Computed values

Q: What does PBEsol give for cubic Zn₂GaSi [#225] (P = 8 GPa) (remark: doubtful: the k-mesh, or the interpolation on it, may be too coarse)?
A: The mean density of states in a window of roughly ±0.2 eV centred on E_F is 0.411 states/eV per atom and the average Fermi velocity is 11.30 10⁵ m/s.

Q: What does revPBE give for orthorhombic Sr₂OCl₂ [#65] (P = 3 GPa)?
A: The atomic volume is 23.4 Å3/atom.

Q: What does r²SCAN+D3(BJ) give for NaGaSeTe [P-6m2]?
A: The mean density of states in a window of roughly ±0.2 eV centred on E_F is 0.770 states/eV per atom.

Q: What does PBE+D3(BJ) give for trigonal ReMoSSe₃ [#156]?
A: The formation energy per atom is -0.47 eV per atom.

Q: What does LDA give for tetragonal NaCuF₂ [#123] (remark: doubtful)?
A: The mean density of states in a window of roughly ±0.2 eV centred on E_F is 0.190 states/eV per atom.

Q: What does PBE give for tetragonal Ca₂MgPbGe₂ [#115] ((110) plane strained biaxially by +2.4%)?
A: The ε_zz (z normal to the (110) plane) is -1.206 %.

Q: What does PBE give for LuIn2Si [P4/mmm]?
A: The average Fermi velocity is 7.374 10⁵ m/s.

Q: What does PET-OMat-S (machine-learned potential) give for hexagonal CoCuSn₂ [#187] (remark: without LO-TO splitting)?
A: The highest-frequency Γ mode without LO–TO splitting is 222 1/cm.

Q: What does TPSS give for hexagonal FeGe [#191] (ISPIN = 1) (remark: doubtful)?
A: The mean density of states in a window of roughly ±0.4 eV centred on E_F is 1.531 states/eV per atom.

Task: estimate the PBE result for westerveldite (FeAs) ((010) plane strained biaxially by +1.2%).
Answer: magnetic moment per atom 0.00 μB/atom

Q: What does PBE give for Li6Hf2O7 [C2/c] (+1.5% biaxial strain in the (001) plane) (remark: doubtful)?
A: The hole effective mass m_h* harmonically averaged over directions is 1.293 m0.

Task: estimate the SevenNet-l3i5 (machine-learned potential) result for hexagonal Cu₃S₂Se [#187] (uniaxial strain ε = -1.2% along [0001]).
Answer: E_strained − E_unstrained 1.046 meV per atom and axial stress under uniaxial loading (tensile positive) -1.549 GPa

Task: estimate the MACE-MPA-0 (machine-learned potential) result for TiTaWVC2 [Pm] (+1.5% uniaxial strain along [100]).
Answer: E_strained − E_unstrained 2.491 meV per atom and axial stress under uniaxial loading (tensile positive) 4.268 GPa

Task: estimate the PET-OMat-S (machine-learned potential) result for trigonal MoRu₂Ni₂Al₄ [#156].
Answer: single-crystal elastic constant C44 41.25 GPa and Poisson's ratio (Voigt–Reuss–Hill average) 0.440

Task: estimate the PBEsol result for tetragonal LiBO₂ (uniaxial strain ε = -1% along [001]).
Answer: E_strained − E_unstrained 0.355 meV per atom and axial stress under uniaxial loading (tensile positive) -1.337 GPa

Q: What does PBE give for tetragonal FeMn₂CSn [#123] (uniaxial strain ε = +1.5% along [100])?
A: The mean density of states in a window of roughly ±0.2 eV centred on E_F is 0.895 states/eV per atom, the spin polarisation near the Fermi level is -11.19 %, the maximum spin magnetic moment on a single atom is 1.543 μB, the E_strained − E_unstrained is 2.260 meV per atom and the axial stress under uniaxial loading (tensile positive) is 4.036 GPa.

Q: What does MACE-MPA-0+D3(BJ) (machine-learned potential) give for tetragonal NaBiHf₂O₆ [#121]?
A: The atomic volume is 13.2 Å3/atom.

Q: What does PBE give for orthorhombic RuP₂ [#58] (constrained to the RuAs₂ lattice)?
A: The mean NN distance is 2.443 angstrom and the average P-site bond length (4 nearest neighbors) is 2.477 angstrom.

Task: estimate the RPBE result for rhombohedral ScAlO₃ [#161].
Answer: hole effective mass m_h* harmonically averaged over directions 1.176 m0, Voigt–Reuss–Hill shear modulus 98.34 GPa, modulus of elasticity (Hill average) 247.1 GPa, single-crystal elastic constant C11 350.6 GPa and single-crystal elastic constant C12 150.1 GPa
Measurements on ScAlO3 (perovskite, Pnma) find a shear modulus of 140 GPa (isotropic aggregate value).

Q: What does SevenNet-0 (machine-learned potential) give for tetragonal HfZrGe₂O₈ [#119]?
A: The atomic volume is 12.0 Å3/atom.

Task: estimate the LAK result for cubic Ni₄N [#215] (biaxially strained by +2% in the (001) plane, cell otherwise fixed).
Answer: mean density of states in a window of roughly ±0.2 eV centred on E_F 0.856 states/eV per atom

Q: What does PBEsol give for ZnB4Sn [Pmmm]?
A: The formation energy per atom is 0.48 eV per atom.

Task: estimate the MACE-MPA-0 (machine-learned potential) result for tetragonal Sr₂ScNbO₆ [#123] (remark: without LO-TO splitting).
Answer: highest-frequency Γ mode without LO–TO splitting 759 1/cm

Q: What does revPBE+D3(BJ) give for InGaP2 [P-4m2] (on the lattice of InGaAs2) (remark: without LO-TO splitting)?
A: The highest-frequency Γ mode without LO–TO splitting is 297 1/cm.
As measured, unstrained InGaP2 (alloy, F-43m) has a highest zone-centre phonon of 372 cm⁻¹ (infrared transmission).

Q: What does CHGNet 0.3.0 (machine-learned potential) give for a sheet of Ge2SSe (+2% uniaxial strain along a shortest lattice vector) (remark: doubtful: it relaxed to a cell whose proportions differ from the given one's by over 8%; without LO-TO splitting)?
A: The highest-frequency Γ mode without LO–TO splitting is 227 1/cm.

Task: estimate the LDA result for tetragonal Ga₂AlPAs₂ [#119].
Answer: hole effective mass m_h* harmonically averaged over directions 0.134 m0

Task: estimate the WC result for a 2D form of NiPO₃ (constrained to the TiPO₃ lattice).
Answer: theoretical energy band gap 0.85 eV

Q: What does PET-OMat-S (machine-learned potential) give for tetragonal Ti₂Fe₄SnC [#123]?
A: The formation energy per atom is 0.21 eV per atom.

Q: What does MACE-MPA-0 (machine-learned potential) give for orthorhombic Hf₂SnSiO₈ [#44]?
A: The lowest optical phonon frequency at Γ (imaginary shown as negative) is 78.95 1/cm.

Q: What does PET-OMat-S (machine-learned potential) give for tetragonal YRu₂Si₂ [#139] (P = 12 GPa)?
A: The atomic volume is 15.6 Å3/atom.

Task: estimate the PBE result for rhombohedral Al₄P₂AsSb [#160] (constrained to the Ga₄P₂AsSb lattice).
Answer: theoretical minimum direct energy gap 0.560 eV

Q: What does LDA give for NaAu2 [Fd-3m]?
A: The bulk modulus K is 95 GPa.